Computed values

formula  symmetry  system  experimental value  functional  remark  calculated band gap [eV]
Al3As6Ga2In  No. 156  -  -  PBEsol  -  0.34
Hf2N2Nb  No. 160  -  -  PBEsol  -  0.00
Cu4Mg2PtRh  No. 139  -  -  HSE06  -  0.00
SmYO2Br2  Imma  -  -  HSE06  doubtful: it relaxed to a cell whose proportions differ from the given one's by over 8%  3.46
hcp elemental lead  -  initial structure: hcp  Pb (Fm-3m): band gap = 0 eV (a metal, no gap)  HSE06  -  0.00
C2Hf2NNb  No. 107  -  -  LDA  -  0.00
AuIrS2  R-3m  +1% uniaxial strain along [0001]  -  LDA  -  0.85
TiPt4Al  Cmmm  +3% biaxial strain in the (001) plane, other dimensions held  -  LAK  -  0.00
Cr5Te  No. 65  at p = 8 GPa  -  HSE06  -  0.00
BaScGeF  P4/nmm  on the lattice of BaAlGeF  -  HSE06  doubtful  0.27
CdO3Sr2  No. 44  +0.8% biaxial strain parallel to (001)  -  DSH  -  3.86
Br2SeSr2  No. 12  -  -  HSE06+D3  -  4.43